Calculated properties

According to hybrid DFT (HSE06), Ba2RhNbO6 (space group Fm-3m, No. 225) has a calculated least direct gap of 2.87 eV and a density of 7.18 g/cm³.
According to r²SCAN+rVV10, CsZnPdF5 (space group Imma) has a formation energy of -2.34 eV/atom.
According to r²SCANh, NaRhS2 (space group R-3m, No. 166) has a calculated band gap of 1.91 eV.
At the DFT (PBE) level, Sb2O3 (space group Imm2, No. 44) shows a net magnetic moment of 0.00 μB/atom.
At the r²SCAN+rVV10 level, Rb3Cu2Ge2Cl13 (space group Pmm2, No. 25) shows a density of 3.32 g/cm³, an energy above competing phases of 48 meV/atom and a cohesive energy of 3.17 eV/atom.
According to DFT (r2SCAN), PaHO2 (space group P63/mmc) has a net magnetic moment of 0.00 μB/atom.
According to r²SCAN+rVV10, vacancy-ordered double perovskite Rb2PdBr6 has a volume of 30.5 Å³/atom. Experimentally, it has a volume of 27.94 Å³/atom (diffraction).
At the DFT (r2SCAN) level, BaIn2Se4 (space group P4/nbm, No. 125) shows a volume of 32.0 Å³/atom.
At the DFT (PBE) level, ZrNbCH (space group P-3m1, No. 164) shows a formation energy of -0.66 eV/atom.
According to r²SCAN+rVV10, Ag2ReI6 (space group P-62m, No. 189) has a density of 6.67 g/cm³, an energy above competing phases of 56 meV/atom and a cohesive energy of 2.66 eV/atom.
At the an optimally tuned hybrid (PBE-based, with a spin-orbit correction) level, ordered TlHg0.5Zn0.5F3 (space group R-3, No. 148) shows a calculated excess of the least direct gap over the band gap, by the optimally tuned hybrid of 0.00 eV.
At the DFT (r2SCAN) level, Zr6RhPd2 (space group I4/mcm, No. 140) shows a density of 7.96 g/cm³, an energy above competing phases of 14 meV/atom, a cohesive energy of 5.82 eV/atom and a states at Fermi level of 1.13 per eV per atom.
At the DFT (r2SCAN) level, Gd5Sn3 (space group P63/mcm, No. 193) shows a volume of 29.7 Å³/atom.
According to DFT (r2SCAN), orthorhombic YF3 (space group Pnma, No. 62) has a bulk modulus of 123 GPa.
According to hybrid DFT (HSE06), Tl2PdSe2 (space group Pbam, No. 55) has a calculated least direct gap of 0.88 eV.
At the r²SCAN+rVV10 level, Pb3Te2Se (space group P-3m1, No. 164) shows a volume of 32.3 Å³/atom.
According to hybrid DFT (HSE06), ZnBeSe2 (space group P63mc, No. 186) has a calculated least direct gap of 3.37 eV.
According to r²SCANh, NaLiMgS2 (space group P3m1) has a formation energy of -1.55 eV/atom.
According to the RPA on formation and cohesion (on PBEsol's orbitals), YNi2Si2 (space group P4/nmm, No. 129) has a formation energy by the RPA of -0.81 eV per atom.
According to r²SCAN+rVV10, PbC6ClF (space group P-1, No. 2) has a net magnetic moment of 0.00 μB/atom.
According to hybrid DFT (HSE06), K2PtTe2 (space group Immm, No. 71) has a calculated least direct gap of 2.20 eV.
At the r²SCAN+U level, K4Cr3F12 (space group P4/mmm, No. 123) shows a largest atomic moment of 3.15 μB, a magnetisation of 0.17 T and a lead of parallel spins over the best other order of -7 meV per magnetic atom.
At the r²SCAN+rVV10 level, SnCl2 (space group I-4) shows a formation energy of -1.14 eV/atom. Experiment gives SnCl2 (Pnma) a formation enthalpy of -325.1 kJ/mol (298 K, tabulated standard enthalpy of formation).
At the r²SCAN+rVV10 level, KCr3O8 (space group C2/m, No. 12) shows a density of 3.14 g/cm³, an energy above competing phases of -16 meV/atom and a cohesive energy of 5.00 eV/atom.